Al6AsPS4 (C2/m) | r2SCAN | ⟨d⟩ from the Al site to its 6 NNs: 2.580 Å
ZrMo₂N (P4/nmm), at the lattice parameters of ZrNb₂N | HSE06 (remark: without LO-TO splitting) | ω_max(Γ): 496 cm⁻¹
Hf₃BC₃ (P4/mmm) | r2SCAN | atomic volume: 12 Å³ per atom
Al₄NAs₃ (Amm2) | r²SCAN+D3(BJ) | calculated bandgap energy: 0.0 eV
Ba₂AuO₂Br (R-3m) | PBEsol | second-order elastic constant C33: 65.34 GPa | second-order elastic constant C44: 11.98 GPa | Poisson's ratio (Voigt–Reuss–Hill average): 0.362 | polycrystalline longitudinal sound velocity: 3.224 km/s | polycrystalline shear wave velocity: 1.500 km/s | elastic Debye temperature θ_D: 169.4 K
In3SbTe2 (I4/mmm) | r²SCAN-L | N(E) within ~0.2 eV of E_F: 0.354 states/eV per atom
FeSi-type ruthenium monosilicide (P2₁3), ε_biax = -1% in the (111) plane | PBEsol | E_strained − E_unstrained: 3.926 meV per atom | avg. in-plane stress (+ = tension): -4.891 GPa
Ru₅Ge (P-3m1) | LDA | atomic volume: 13 Å³ per atom
aluminium selenide (Cc), ε_biax = +2% in the (001) plane | PBEsol (remark: without LO-TO splitting) | ω_max(Γ): 412 cm⁻¹
TiRhAs (F-43m), uniaxial [111] strain of +2% | GW (G₀W₀@HSE06) | calculated bandgap energy: 1.3 eV
Ag₂HfAs₂ (P-3m1) | LAK | calculated bandgap energy: 0.0 eV
HfNbZn₂ (Fm-3m) | PET-OMAD-S (machine-learned potential) | atomic volume: 16 Å³ per atom
SnGe5Si2 (Amm2) | HSE06 | calculated minimum direct band gap: 0.296 eV
zinc blende aluminium phosphide, ε_biax = -2.4% in the (111) plane | PBEsol | E_strained − E_unstrained: 14.28 meV per atom | avg. in-plane stress (+ = tension): -4.780 GPa
YAl2CNO (R-3m) | TASK | effective mass of electrons: 0.37 mₑ
Ti6HfAl (P-6m2), +1% biaxial strain in the (0001) plane | WC | atomic volume: 17 Å³ per atom
Ti₂TaVMn (Fmm2) | PBEsol (remark: doubtful: the cell and its end members may not have kept one structure) | mixing enthalpy with respect to I4/mmm Ti₂V₂Mn and I4/mmm Ti₂Ta₂Mn: 17.29 meV per atom
AuCu (Pm-3m) | r2SCAN | atomic volume: 15 Å³ per atom; vs measured: AuCu (P4/mmm): volume 14.39 Å³/atom (diffraction)
PdCuZn (I4mm), on the lattice of PdAuZn | HSE06 | softest optical mode frequency at q = 0 (negative if unstable): 115.3 cm⁻¹
Pb₃Sn₂Se₄Te (R3m), shear strain of +6.75% between the [0001] and [1-100] directions | r2SCAN | ⟨d_NN⟩: 2.937 Å | smallest first-neighbour distance of tin: 2.855 Å | longest Sn bond length in the first coordination shell: 3.329 Å
ordered Mg₀.₅Zn₀.₅S₀.₂₅Te₀.₂₅Se₀.₅ (Pmm2) | HSE06 | calculated bandgap energy: 2.3 eV
L12 LaPb₃ (Pm-3m) | PBEsol | N(E) within ~0.4 eV of E_F: 0.588 states/eV per atom | Hill shear modulus: 25.86 GPa | Young's modulus E in the Hill approximation: 67.18 GPa | second-order elastic constant C11: 79.99 GPa | second-order elastic constant C12: 43.52 GPa | second-order elastic constant C44: 32.68 GPa
copper selenophosphate (P-43m), ε_biax = +1% in the (001) plane | PBEsol | atomic volume: 20 Å³ per atom; vs measured: unstrained Cu3PSe4 (Pmn21): volume 20.45 Å³/atom (diffraction)
SrPd₃Au₂ (P6/mmm) | HISS | N(E) within ~0.2 eV of E_F: 0.238 states/eV per atom